* RbBiO2 (R-3m): PBE0@PBE computed E$_{g}$ (direct) 3.426 eV
* Zn4Se2STe (Pm), -0.75% biaxial strain in the (010) plane: PBE+D4 computed E$_{g}$ (direct) 0.899 eV
* H$_{2}$ZrMoO$_{6}$ (R-3): GW (G0W0 from PBE) computed E$_{g}$ (direct) 2.768 eV
* hexagonal lanthanum sesquioxide (P-3m1), -1.6% (0001) biaxial strain: GW (G0W0 from PBE) computed E$_{g}$ (direct) 5.839 eV; vs observed: La2O3 (C-form, Ia-3): optical gap 5.6 eV (film, onset of strong absorption, UV absorption edge)
* PbWSe$_{4}$ (I4$_{1}$/a): DFT (PBE) computed E$_{g}$ (direct) 0.580 eV
* Rb$_{2}$PbO$_{3}$ (Cmc2$_{1}$), -2% (001) biaxial strain: HSE06@PBE computed E$_{g}$ (direct) 2.758 eV
* beta-cristobalite SiO2 (I-42d), +1% biaxial strain in the (001) plane: GW (G0W0 from PBE) computed E$_{g}$ (direct) 8.795 eV; vs observed: unstrained SiO2 (P42/mnm): optical gap 8.75 eV (single crystal, 290 K, optical absorption threshold)
* GeSnO$_{3}$ (Amm2): GW (G0W0 from PBE) computed E$_{g}$ (direct) 3.339 eV